First-principles data

compound  symmetry  system  theory  remark  result  experiment
D03 Fe₃Ga  -  -  PBEsol  -  bulk elastic modulus 202 GPa  -
beta-trilithium phosphate  #31  -  MACE-MPA-0 (machine-learned potential)  -  volume per atom 10.2 Å3/atom  volume 9.72 Å³/atom (diffraction)
gamma-Fe2SiO4  Fd-3m  +1.5% biaxial strain in the (001) plane  PBE  -  near-Fermi-level density of states (DOS, window half-width ≈ 0.4 eV) 0.438 states/eV per atom; near-E_F spin polarization -99.90 %; maximum local spin moment 3.586 μ_B; E_strained − E_unstrained 3.828 meV atom⁻¹; mean biaxial stress (tension positive) 4.119 GPa  unstrained Fe2SiO4 (Pnma): ordered moment 4.41 μB (single crystal, for Fe, single-crystal neutron diffraction)
Sr₂OCl₂  #65  -  revPBE  -  volume per atom 25.0 Å3/atom  -
Ag₂GaAlS₄  #82  -  WC  -  volume per atom 21.0 Å3/atom  -
Cd₅HgSe₆  #164  at 1 GPa  PBEsol  -  volumetric change -1.367 %  -
Al₂PAs  #31  +0.8% biaxial strain in the (001) plane  PBEsol  -  lowest optical phonon frequency at Γ (imaginary shown as negative) 72.70 cm^-1; average high-frequency dielectric constant 9.019; static refractive index n(0) averaged over directions 3.003  -
SrZrO₂Te  #123  -  LDA  -  conduction-band effective mass 0.27 m₀  -
B2 nickel monosilicide  -  -  MACE-MPA-0 (machine-learned potential)  without LO-TO splitting  top zone-centre optical mode 254 cm^-1  NiSi (Pnma): highest zone-centre phonon 398 cm⁻¹ (film, Raman scattering at room temperature)
alpha-VSO₅  -  spins ferromagnetic  r²SCAN+rVV10  -  maximum local spin moment 1.051 μ_B  -
stannic oxide  #154  -  LDA  -  volume per atom 15.4 Å3/atom  SnO2 (P42/mnm): volume 11.92 Å³/atom (diffraction)
BTO  #221  on the lattice of SrTiO3  PBEsol  without LO-TO splitting  top zone-centre optical mode 518 cm^-1  unstrained BaTiO3 (P4mm): highest zone-centre phonon 519 cm⁻¹ (polycrystal, Raman)
SnCSi6  P-42m  -  SevenNet-l3i5 (machine-learned potential)  -  ΔH_f 0.20 eV/atom  -
mercuric telluride  #216  -  PBE+D3  -  volume per atom 35.6 Å3/atom  volume 33.50 Å³/atom (diffraction)
Mo₂SSe₂Te  #11  +1.2% biaxial strain in the (001) plane  r²SCAN+D3(BJ)  -  distance from Te to its farthest first-shell neighbor 2.726 Å; out-of-plane strain normal to (001) -0.801 %  -
Sc₇GaN₈  #12  -  PBE  -  ρ_calc 4.563 g/cm^3; mean distance to the closest neighbouring atom 2.232 Å; cell parameter a 10.50 Å; b-axis lattice constant 3.174 Å; c-axis lattice parameter 11.00 Å; β angle of the conventional unit cell 99.63 °  -
Ga₂AlP₃  #36  -  PBEsol  doubtful  conduction-band effective mass 0.32 m₀  -
Y2Sc2GaN5  R3m  -  MACE-MPA-0 (machine-learned potential)  without LO-TO splitting  top zone-centre optical mode 593 cm^-1  -
NbSi₄C₃Ge₂  #156  at 12 GPa  PBEsol  -  volumetric change -7.356 %  -
SnSSe  -  free-standing 2D crystal, on the lattice of TiSSe  PBEsol  -  mean distance to the closest neighbouring atom 2.544 Å; distance between the outermost atomic planes 3.274 Å; ⟨d_NN⟩ (Sn site, 6-fold coordination) 2.561 Å  -
K₂ZnZrSe₄  #216  -  SevenNet-0 (machine-learned potential)  without LO-TO splitting  top zone-centre optical mode 326 cm^-1  -
Al₃BN₄  #36  -  PBE  -  ΔH_f -1.13 eV/atom  -
Mo2SSe3  -  sheet, +2% uniaxial strain in its plane, at right angles to a shortest lattice vector  PBE+rVV10L  -  E_strained − E_unstrained 4.060 meV atom⁻¹; uniaxial membrane stress (negative in compression) 2.117 N/m  -
AgGaSSe  -  free-standing 2D crystal  HSEsol  doubtful: this k-mesh is coarse for a metal  vacuum work function 5.57 eV  -
CrNbSe4  -  sheet, +1.2% biaxial strain in its plane  revPBE  doubtful  vacuum work function 5.52 eV  -
CdSbSnBr  #59  -0.75% uniaxial strain along [010]  PBEsol  -  cell parameter a 4.105 Å; b-axis lattice constant 4.220 Å; c-axis lattice parameter 12.61 Å; ρ_calc 6.582 g/cm^3; mean distance to the closest neighbouring atom 3.028 Å; min. Cd–1NN distance 2.945 Å  -
GeSi₃  #115  -  PBE  -  calculated minimum direct energy gap 0.683 eV  -
AlB₃N₃P  #44  -  rev-vdW-DF2  -  cell parameter a 5.702 Å; b-axis lattice constant 6.425 Å; c-axis lattice parameter 4.967 Å; ρ_calc 2.417 g/cm^3; mean distance to the closest neighbouring atom 1.551 Å; min. N–1NN distance 1.449 Å  -
Sr₂ZrSnO₆  #83  -  HSE06@PBE  -  calculated energy gap 5.18 eV  -
InGa₄AsSb₄  #160  +1% biaxial strain in the (11-20) plane  PET-MAD-S 1.6 (machine-learned potential)  -  volume per atom 29.3 Å3/atom  -
Pd₃AlPb₂I₂  #44  -  rev-vdW-DF2  -  cell parameter a 4.110 Å; b-axis lattice constant 4.454 Å; c-axis lattice parameter 22.97 Å; ρ_calc 8.011 g/cm^3; mean distance to the closest neighbouring atom 2.781 Å  -
InAlP₂  #160  -  r²SCAN  -  hole conductivity effective mass (directional harmonic mean) 0.296 m₀  -